Computed values

Q: What does PBEsol give for the (111) surface plane of fluorite-type strontium difluoride (9.9 Å film)?
A: The calculated smallest direct gap is 6.542 eV.

Task: estimate the PBE result for the (100) surface of LaSH (P4/nmm) (16.3 Å film).
Answer: calculated smallest direct gap 0.520 eV

Task: estimate the PBEsol result for a slab model of the (100) surface of AlAs3GaIn (about 8 Å thick ({100} on the underlying tetragonal axes), with Sb for the outermost As).
Answer: calculated smallest direct gap 0.445 eV

Q: What does HSE06@PBE give for the (010) surface plane of Au2KLiS2 (Amm2) (8.8 Å film) (remark: doubtful: the cells may differ in a second way, such as a distortion that only some of them made, so their differences needn't come from the stated change)?
A: The calculated smallest direct gap is 2.857 eV.

Q: What does HSE06@PBE give for the (11-20) surface plane of w-boron nitride (3.8 Å film)?
A: The calculated smallest direct gap is 4.167 eV.
When BN (hexagonal (h-BN), P63/mmc) is measured, the smallest direct gap is 6.4 eV (film, 300 K, photocurrent spectroscopy).

Task: estimate the PW91 result for the (11-20) surface plane of Ge4SiSn (P3m1) (8.2 Å film, hydrogen-capped).
Answer: calculated smallest direct gap 1.194 eV

Task: estimate the LDA result for the (11-20) surface of BeCdHgSe3 (P3m1) (8.1 Å film).
Answer: calculated smallest direct gap 1.248 eV

Task: estimate the PBEsol result for the (11-20) surface plane of HgSSeZn (P3m1) (4.1 Å film).
Answer: calculated smallest direct gap 2.094 eV

Task: estimate the r²SCAN+D3(BJ) result for ordered MoSe1.25S0.75 (Cm).
Answer: calculated smallest direct gap 1.572 eV

Q: What does PBEsol give for C (Fd-3m)?
A: The calculated smallest direct gap is 5.524 eV.
In experiments on it, the smallest direct gap is 7.35 eV (diamond).

Q: What does HSE06+D3(BJ) give for dicesium tin hexaiodide (Fm-3m)?
A: The calculated smallest direct gap is 0.707 eV.

Task: estimate the PBE0@PBE result for BaHf2O6Sr (I-42m).
Answer: calculated smallest direct gap 6.343 eV

Q: What does PBE give for the (100) surface plane of orthorhombic zinc germanium dinitride (8.2 Å film)?
A: The calculated smallest direct gap is 1.251 eV.
In experiments on bulk ZnGeN2 (beta-NaFeO2-type orthorhombic, Pna21), the band gap is 3.4 eV (powder, UV-vis diffuse reflectance).

Q: What does PBE give for As2Cd2Sr (P-3m1)?
A: The calculated smallest direct gap is 0.248 eV.

Q: What does PBE+D3(BJ) give for a sheet of epsilon-InSe (P-6m2) (1 layer)?
A: The calculated smallest direct gap is 1.750 eV.
Measurements on InSe (P-6m2) find an optical gap of 1.9 eV (film, 2 layers, 300 K, photoluminescence).

Q: What does PBE give for the (100) surface plane of Al2GaP3 (I-4m2) (3.9 Å film)?
A: The calculated smallest direct gap is 2.240 eV.

Task: estimate the PBE result for the (001) surface of LiAlO2 (P41212) (4.7 Å film).
Answer: calculated smallest direct gap 3.499 eV

Task: estimate the PBE0 result for the (110) surface plane of tetragonal yttrium(III) phosphate (12.2 Å film).
Answer: calculated smallest direct gap 7.228 eV
As measured, bulk YPO4 (I41/amd) has an optical gap of 8.55 eV (powder, 7 K, exciton peak in VUV luminescence excitation spectrum).

Q: What does HSE06 give for CdO (F-43m)?
A: The calculated smallest direct gap is 0.989 eV.
As measured, CdO (Fm-3m) has a smallest direct gap of 2.2 eV.

Task: estimate the PBEsol result for P4Sr3 (Fdd2).
Answer: calculated smallest direct gap 1.007 eV

Q: What does HSE06 give for the (11-20) surface plane of ordered Sc0.75Al0.25N (R-3m) (6.2 Å film)?
A: The calculated smallest direct gap is 2.501 eV.

Task: estimate the PBEsol result for InGa2Al2Sb5 (R3m) (remark: doubtful: the gap is so narrow that the bands may be crossed or inverted).
Answer: calculated smallest direct gap 0.032 eV

Q: What does r2SCAN give for delta-caesium lead triiodide (Pnma)?
A: The calculated smallest direct gap is 2.889 eV.

Task: estimate the PBEsol result for the (010) surface plane of AlGaInSb3 (Imm2) (4.4 Å film).
Answer: calculated smallest direct gap 0.828 eV

Q: What does HSE06 give for the (010) surface plane of Al3AsBi3In (Cm) (11.1 Å film)?
A: The calculated smallest direct gap is 1.145 eV.

Q: What does r²SCAN+D3(BJ) give for a two-dimensional crystal of GeSSe3Sn (Pm) (2 layers)?
A: The calculated smallest direct gap is 0.618 eV.

Task: estimate the r2SCAN result for the (11-20) surface plane of InO4ScZn (R3m) (5.1 Å film).
Answer: calculated smallest direct gap 2.215 eV

Task: estimate the PBEsol result for the (010) surface plane of Be3SSe2TeZn (Cm) (15.2 Å film).
Answer: calculated smallest direct gap 1.638 eV

Q: What does RPBE give for aluminium nitride (F-43m)?
A: The calculated smallest direct gap is 4.221 eV.
In experiments on AlN (F-43m), the smallest direct gap is 5.93 eV (film, spectroscopic ellipsometry).

Q: What does rev-vdW-DF2 give for a two-dimensional crystal of rhombohedral germanium(II) selenide (2 layers)?
A: The calculated smallest direct gap is 1.433 eV.
Experimentally, GeSe (Pnma) has a smallest direct gap of 1.52 eV (nanostructure, 4 layers, diffuse reflectance).

Q: What does HSE06@PBE give for the (0001) surface plane of corundum-type diindium trioxide (R-3c) (14.5 Å film)?
A: The calculated smallest direct gap is 2.682 eV.
As measured, bulk In2O3 (Ia-3) has a band gap of 2.6 eV.

Q: What does HSE06@PBE give for the (110) surface of LiAlF4 (P-43m) (8.8 Å film)?
A: The calculated smallest direct gap is 8.980 eV.